| Crystal | Symmetry | Case | Theory | Atomic volume [Å³/atom] | lab value |
|---|---|---|---|---|---|
| Ba-Mg compound Ba₅Mg | P4/mmm | - | HISS | 60.3 | - |
| Pt7In | Fm-3m | - | r2SCAN meta-GGA | 15.7 | - |
| cobalt iron bismuth oxide CoFeBi₂O₈ | Cmmm | - | DFT (PBEsol) | 11.7 | - |
| TaNa₂CsSe₃O | Cm | - | PET-OMat-S (machine-learned potential) | 30.5 | - |
| PdZn2 | C2/m | - | DFT (PBEsol) | 13.8 | - |
| SnInAlMgO₆ | R3 | - | DFT (PBEsol) | 11.0 | - |
| silver aluminum indium oxide Ag₂AlInO₄ | P2/m | - | HSE06 hybrid DFT | 12.8 | - |
| Sr2CaMgCl8 | Cmmm | -1% biaxial strain in the (100) plane | TM | 28.2 | - |
| HfK₂HF₅ | Amm2 | - | PET-OMat-S (machine-learned potential) | 13.9 | - |
| Nb₄Ta₃C₂N₅ | R3m | at a pressure of 8 GPa | DFT (PBEsol) | 10.4 | - |
| lutetium iridium oxide Lu₃IrO₆ | R3̄ | - | MACE-MPA-0 (machine-learned potential) | 13.2 | - |
| theta-Al₂O₃ | C2/m | under uniaxial strain of +2.4% in the [100] direction | MACE-MPA-0 (machine-learned potential) | 9.8 | unstrained Al2O3 (C2/m): volume 9.37 Å³/atom (diffraction) |
| Ge₅Si₅C₄ | R3m | at a pressure of 2 GPa | r2SCAN meta-GGA | 15.0 | - |
| aluminum sulfide AlS₂ | P1̄ | - | r2SCAN+D3(BJ) | 22.2 | - |
| TiSiGe | Amm2 | +0.75% biaxial strain in the (010) plane | CHGNet 0.3.0 (machine-learned potential) | 15.2 | - |
| Ta-Mn-Cu-Pt compound Ta₂MnCuPt₁₂ | I4/mmm | under biaxial strain of -1% in the (001) plane | DFT (PBEsol) | 14.8 | - |